Calculated properties

Task: estimate the GW (G₀W₀@PBE) result for ordered Mg0.5Zn0.5O in #156 (+2% (10-10) biaxial strain).
Answer: calculated band-gap energy 3.22 eV
Measurements on Mg0.5Zn0.5O (alloy) find a band gap of 4.5 eV (film, metastable solid solution).

Task: estimate the r2SCAN result for C2NbSi in #156 (+2.4% (11-20) biaxial strain).
Answer: average volume per atom 12.7 Å3/atom

Task: estimate the PBE result for MoO9W2 in #65 (-1% (001) biaxial strain) (remark: doubtful: the gap is so narrow that the bands may be inverted).
Answer: hole eff. mass (directional harmonic avg.) 1.910 m_0

Q: What does r2SCAN give for O2Sn in #227 (remark: doubtful)?
A: The hole eff. mass (directional harmonic avg.) is 3.180 m_0.

Task: estimate the LDA result for ZnSiN2 in R-3m (+5.4% shear strain between [0001] and [11-20]).
Answer: electron effective mass m* 0.37 m_0

Task: estimate the PBE+U result for Gd4Pt7Si2 in Pbam.
Answer: heat of formation -1.08 eV atom⁻¹

Task: estimate the PBE result for B2 NiAl in Pm-3m (+2% uniaxial strain along [111]).
Answer: lattice parameter a 2.904 Å, volumetric mass density 5.811 g/cm3, ⟨dNN⟩ 2.502 Å, shortest Al–X distance (X in the first shell) 2.502 Å, longest Al–neighbour distance in the first coordination sphere 2.555 Å and average transverse strain -0.381 %
When unstrained NiAl (B2, Pm-3m) is measured, a = 2.887 Å. When unstrained NiAl (Pm-3m) is measured, the density is 5.86 g/cm³.

Q: What does r2SCAN give for ordered Ge0.5Si0.5O2 in #216 (remark: doubtful: it includes the strain energy of another functional's geometry)?
A: The heat of formation is -2.30 eV atom⁻¹.

Task: estimate the PBE+U result for F7Na2NiSc in #74.
Answer: net magnetization 0.00 Bohr magnetons per atom

Task: estimate the HSE06@PBE result for O6PPb2Ta in #38.
Answer: calculated band-gap energy 1.48 eV

Task: estimate the PBE result for In2Ga3NAs4 in R3m.
Answer: heat of formation -0.18 eV atom⁻¹

Q: What does PBEsol give for MoO5W in #38?
A: The density of electronic states g(E) within roughly 0.2 eV on either side of the Fermi level is 0.326 states/eV per atom.

Task: estimate the r2SCAN result for R8 Si in #148 (-0.5% (0001) biaxial strain).
Answer: calculated band-gap energy 0.00 eV
Experiment gives unstrained Si (diamond, Fd-3m) a band gap of 1.11 eV (298 K).

Task: estimate the WC result for O6PbSrTi2 in #99 (+3% axial strain in the [110] direction) (remark: doubtful).
Answer: electron effective mass m* 0.61 m_0

Q: What does SevenNet-0 (machine-learned potential) give for SrVBi2 in I4/mmm (-1.5% biaxial strain in the (001) plane, other dimensions held)?
A: The strain energy is 4.426 meV/atom and the mean in-plane stress σ∥ (positive = tensile) is -1.629 GPa.

Q: What does GLLB-SC give for Se5TaV in #6 (+2% (001) biaxial strain)?
A: The hole eff. mass (directional harmonic avg.) is 1.363 m_0.

Q: What does r2SCAN give for Hf2S in P63/mmc (+1.5% biaxial strain in the (11-20) plane)?
A: The density of electronic states g(E) within roughly 0.2 eV on either side of the Fermi level is 0.406 states/eV per atom.

Task: estimate the PBEsol result for Ga-I.
Answer: bulk modulus 61 GPa
As measured, it has a bulk modulus of 56.9 GPa (pseudotetragonal, 273 K).

Q: What does PBE give for rhombohedral BiFeO3 in R3c?
A: The heat of formation is -1.24 eV atom⁻¹.

Q: What does PBEsol give for GeSi2O6 in C222 (+1% biaxial strain in the (010) plane)?
A: The lattice parameter a is 5.195 Å, the lattice parameter b is 8.937 Å, the length of lattice vector c is 5.725 Å, the volumetric mass density is 2.809 g/cm3, the ⟨dNN⟩ is 1.634 Å and the shortest Si–X distance (X in the first shell) is 1.621 Å.

Task: estimate the PBEsol result for AlO4Ta in #65.
Answer: E − E(C2/m) 47.39 meV/atom

Task: estimate the PBE+U result for Ba3MgO6V in #15.
Answer: average volume per atom 15.6 Å3/atom

Task: estimate the MACE-MPA-0+D3(BJ) (machine-learned potential) result for zinc-blende TeZn.
Answer: average volume per atom 28.6 Å3/atom
Experiment gives TeZn (F-43m) a volume of 28.22 Å³/atom (diffraction).

Task: estimate the r²SCAN+D4 result for 6H-CSi in #186 ((11-20) plane strained biaxially by +2.4%, remaining dimensions unchanged).
Answer: electron effective mass m* 0.49 m_0
Measurements on unstrained CSi (6H, P63mc) find an electron mass of 0.61 m_e.

Task: estimate the PBEsol result for B2 NiMn in Pm-3m.
Answer: volumetric mass density 7.988 g/cm3, ⟨dNN⟩ 2.485 Å, lattice parameter a 2.869 Å and average of the 12 shortest interatomic distances from the Mn site 2.613 Å
As measured, NiMn (Pm-3m) has a = 2.98 Å (diffraction).

Q: What does r2SCAN give for Hf3N7Ti4 in #71?
A: The average volume per atom is 10.5 Å3/atom.

Q: What does PBEsol give for FeZr2 in #140 (+0.5% axial strain in the [100] direction)?
A: The average volume per atom is 18.0 Å3/atom.
Experimentally, unstrained FeZr2 (I4/mcm) has a volume of 19.01 Å³/atom (diffraction).

Q: What does HSEsol give for a two-dimensional structure of S5TeZr3 (remark: doubtful: the step to a band edge, which was taken from another method's bands, may not hold here)?
A: The EA is 4.96 eV.

Task: estimate the HSE06@PBE result for I6K2PbSn in #123.
Answer: calculated band-gap energy 1.28 eV

Q: What does PBE give for CaFe2S4 in #141 (pressure: 9 GPa)?
A: The net magnetization is 0.00 Bohr magnetons per atom.

Q: What does PBE+D3(BJ) give for ordered InAs0.75P0.25 in #215?
A: The heat of formation is -0.18 eV atom⁻¹.

Task: estimate the SCAN result for CO6Si2 in #21 (remark: doubtful).
Answer: hole eff. mass (directional harmonic avg.) 2.485 m_0